Computed values

At the DFT (r2SCAN) level, Ca3AuN in Pm-3m (+2.4% uniaxial strain along [001]) shows an atomic volume of 22.5 Å^3/atom. Experimentally, unstrained Ca3AuN (Pm-3m) has a volume of 22.42 Å³/atom (diffraction).
At the DFT-LDA level, antiperovskite La3InC shows an atomic volume of 27.3 Å^3/atom.
According to DFT (PBEsol), FeRhCu4 in Amm2 has an atomic volume of 11.9 Å^3/atom.
According to PET-OMAD-S+D3(BJ) (machine-learned potential), InTe in R3m has an atomic volume of 32.7 Å^3/atom. Experimentally, InTe (Fm-3m) has a volume of 29.22 Å³/atom (diffraction).
According to DFT (PBEsol), HfAu2 in I4/mmm has an atomic volume of 18.0 Å^3/atom.
According to DFT-LDA, FeNi5 in P-6m2 has an atomic volume of 10.1 Å^3/atom.
At the vdW-DF2 level, HfIrGa in F-43m shows an atomic volume of 21.1 Å^3/atom.
At the DFT (PBEsol) level, ZrHfAlC in P-3m1 shows an atomic volume of 16.6 Å^3/atom.